First-principles data

At the r2SCAN level, rhombohedral InAl$_6$N$_7$ [R3m, #160] (remark: without LO-TO splitting) shows a highest zone-center phonon frequency of 885 cm⁻¹.
At the PET-MAD-S 1.6 (machine-learned potential) level, tetragonal SrCrO$_4$ [I4$_1$/amd, #141] (remark: without LO-TO splitting) shows a highest zone-center phonon frequency of 903 cm⁻¹. When SrCrO4 (P21/c) is measured, the highest zone-centre phonon is 970 cm⁻¹ (single crystal, Raman spectroscopy).
At the r2SCAN level, rhombohedral KRb2Cu3P2 (potassium rubidium copper phosphide) [R-3m, No. 166] (remark: without LO-TO splitting) shows a highest zone-center phonon frequency of 364 cm⁻¹.
According to GFN1-xTB (tight binding), tetragonal Al$_6$P$_5$As [P$\bar{4}$m2, #115] (remark: without LO-TO splitting) has a highest zone-center phonon frequency of 426 cm⁻¹.
At the PBEsol level, B2 CoFe [Pm-3m] (-3% biaxial strain in the (111) plane, other dimensions held) (remark: without LO-TO splitting) shows a highest zone-center phonon frequency of 285 cm⁻¹.
According to PBEsol, ordered K0.5Rb1.5PdH2 [Amm2] (-2.4% uniaxial strain along [010]) (remark: without LO-TO splitting) has a highest zone-center phonon frequency of 1695 cm⁻¹.
At the PBEsol level, rhombohedral TiZrCrMo$_3$ [R3m, #160] (remark: without LO-TO splitting) shows a highest zone-center phonon frequency of 360 cm⁻¹.
According to r2SCAN, Mg3ZnS2Se2 [R3m] (remark: without LO-TO splitting) has a highest zone-center phonon frequency of 387 cm⁻¹.
According to r2SCAN, rhombohedral Ti$_2$AlC [R$\bar{3}$m, #166] (remark: without LO-TO splitting) has a highest zone-center phonon frequency of 652 cm⁻¹.
According to SevenNet-l3i5 (machine-learned potential), orthorhombic InAl$_4$P$_3$As$_2$ [Imm2, #44] (-3.6% equibiaxial strain in (001), other strain components zero) (remark: without LO-TO splitting) has a highest zone-center phonon frequency of 462 cm⁻¹.
According to PET-MAD-S 1.6 (machine-learned potential), tetragonal Ba$_2$Zn$_2$AsSbF$_2$ [P4mm, #99] (remark: without LO-TO splitting) has a highest zone-center phonon frequency of 255 cm⁻¹.
According to rVV10, trigonal WZrS$_2$Se$_2$ [P3m1, #156] (-0.8% (0001) biaxial strain) (remark: without LO-TO splitting) has a highest zone-center phonon frequency of 369 cm⁻¹.